{"compound": "V4InGaC2", "space_group": "P-6m2", "method": "MACE-MPA-0 (machine-learned potential)", "shear modulus (Hill average) [GPa]": 86.08, "Young's modulus (Hill average) [GPa]": 221.1, "elastic constant C11 [GPa]": 306.4, "elastic constant C12 [GPa]": 114.8, "elastic constant C13 [GPa]": 110.1, "elastic constant C33 [GPa]": 258.9}
{"compound": "LaNiAs", "space_group": "I41md", "method": "r2SCAN", "volume [Å³ per atom]": 20.5}
{"compound": "Nb4MoAl", "space_group": "P4/mmm", "method": "LDA", "volume [Å³ per atom]": 16.5}
{"compound": "ordered Mo0.25W0.75N2", "space_group": "P-6m2", "method": "HSE06", "mean electron mass [electron masses]": 0.46}
{"compound": "CoMoN2", "space_group": "P63/mmc", "system": "on the lattice of CdMoN2", "method": "r2SCAN", "net moment [μB per atom]": 0.73}
{"compound": "RbNa2H3", "space_group": "Immm", "method": "PBEsol", "remark": "doubtful", "mean electron mass [electron masses]": 0.65}
{"compound": "CuAu-ordered Ga0.5Al0.5N", "space_group": "P-4m2", "system": "at 2.5 GPa", "method": "HSE06", "calculated smallest direct gap [eV]": 4.279}
{"compound": "PbNb2O6", "space_group": "C2/m", "system": "-3% biaxial strain in the (001) plane", "experiment": "unstrained PbNb2O6 (phase not stated): density 6.6 g/cm³ (298 K)", "method": "HSE06", "lattice constant a [Å]": 9.708, "lattice constant b [Å]": 3.738, "lattice constant c [Å]": 7.697, "density [g/cm³]": 6.265, "mean distance to the nearest neighbour [Å]": 1.923, "shortest distance from Pb to its first shell of neighbours [Å]": 2.533}
{"compound": "ZrTiSi", "space_group": "P4/nmm", "method": "HSE06", "remark": "doubtful: it includes the strain energy of another functional's geometry", "energy of formation [eV per atom]": -0.84}
{"compound": "BaHN", "space_group": "Pnma", "method": "PET-MAD-S 1.6 (machine-learned potential)", "volume [Å³ per atom]": 17.6}
{"compound": "Al3GaC2O2", "space_group": "Fmm2", "system": "+1.6% uniaxial strain along [010]", "method": "PBEsol", "remark": "doubtful", "mean electronic relative permittivity": 5.901, "long-wavelength refractive index (mean over directions)": 2.429}
{"compound": "GaAl2P2Sb", "space_group": "I-4m2", "method": "PBEsol", "shear modulus (Hill average) [GPa]": 39.22, "Young's modulus (Hill average) [GPa]": 99.62, "elastic constant C11 [GPa]": 133.2, "elastic constant C12 [GPa]": 29.10, "elastic constant C13 [GPa]": 53.65}
{"compound": "CsRb2InBr4", "space_group": "P2/m", "method": "SCAN+rVV10", "volume [Å³ per atom]": 40.7}
{"compound": "cubic dizirconium carbide", "method": "r2SCAN+SOC", "energy of formation [eV per atom]": -0.79}
{"compound": "HfAgCu", "space_group": "P4/nmm", "method": "HSE12+SOC", "volume [Å³ per atom]": 16.9}
{"compound": "BeCdGeS3O", "space_group": "P1", "system": "+1% biaxial strain in the (010) plane", "method": "PBEsol", "remark": "without LO-TO splitting", "top optical phonon [cm⁻¹]": 782}
{"compound": "WRuCo2", "space_group": "P4/mmm", "method": "optB88-vdW", "energy of formation [eV per atom]": -0.05}
{"compound": "B4N3P", "space_group": "Pm", "method": "r2SCAN", "energy of formation [eV per atom]": -0.60}
{"compound": "Bi3SbO2Se4", "space_group": "Cm", "method": "r2SCAN+D3(BJ)-ATM", "mean electronic relative permittivity": 11.91, "long-wavelength refractive index (mean over directions)": 3.452}
{"compound": "LiMnBr4", "space_group": "I-4", "method": "HSE06", "largest spin moment on one atom [μB]": 3.956}
{"compound": "In2Ga2AlAs5", "space_group": "I-4m2", "method": "PET-OMAD-S (machine-learned potential)", "elastic constant C44 [GPa]": 38.78, "Poisson's ratio (Hill average)": 0.286, "Vickers hardness (empirical estimate) [GPa]": 4.499, "longitudinal speed of sound in a polycrystal [km/s]": 4.398, "transverse speed of sound in a polycrystal [km/s]": 2.406, "elastic Debye temperature [K]": 273.6}
{"compound": "CuC4N2H4Cl2", "space_group": "C2/m", "system": "at 3 GPa", "method": "r2SCAN+D4", "largest spin moment on one atom [μB]": 0.606}
{"compound": "4Hb-tantalum disulfide", "system": "+1% biaxial strain in the (0001) plane, other dimensions held", "method": "r2SCAN+D3(BJ)", "density of states within about 0.4 eV of the Fermi level [states/eV per atom]": 0.529, "energy relative to the unstrained cell [meV/atom]": 3.032, "mean in-plane stress, positive in tension [GPa]": 2.470}
{"compound": "Cd3SSe2", "space_group": "Cmc21", "method": "r2SCAN", "volume [Å³ per atom]": 27.7}
{"compound": "ordered PbS0.5Se0.5", "space_group": "I-42d", "method": "HSE06", "energy of formation [eV per atom]": -0.37}
{"compound": "ReCu4In", "space_group": "F-43m", "method": "PET-OMat-S (machine-learned potential)", "energy of formation [eV per atom]": 0.36}
{"compound": "TiPtNiZn", "space_group": "I-4m2", "system": "-1.5% uniaxial strain along [100]", "method": "LAK", "remark": "doubtful: the average over energy may be far from the value at the Fermi level itself, and can even change the other way", "density of states within about 0.2 eV of the Fermi level [states/eV per atom]": 0.364}
{"compound": "Y3As2Bi", "space_group": "P-3m1", "system": "+0.8% biaxial strain in the (0001) plane", "method": "r2SCAN", "calculated band gap [eV]": 0.00}
{"compound": "K3AlP2", "space_group": "Ibam", "experiment": "K3AlP2 (P-1): volume 29.67 Å³/atom (diffraction)", "method": "r2SCAN+SOC", "volume [Å³ per atom]": 28.9}
{"compound": "Ga4BP5", "space_group": "R3m", "method": "LDA", "mean electron mass [electron masses]": 0.25}
{"compound": "Rb2CaMgF6", "space_group": "Fm-3m", "system": "at 1.5 GPa", "method": "HSE06", "remark": "without LO-TO splitting", "top optical phonon [cm⁻¹]": 483}
{"compound": "Y4AsN3", "space_group": "Pm-3m", "method": "optB86b-vdW", "energy of formation [eV per atom]": -1.47}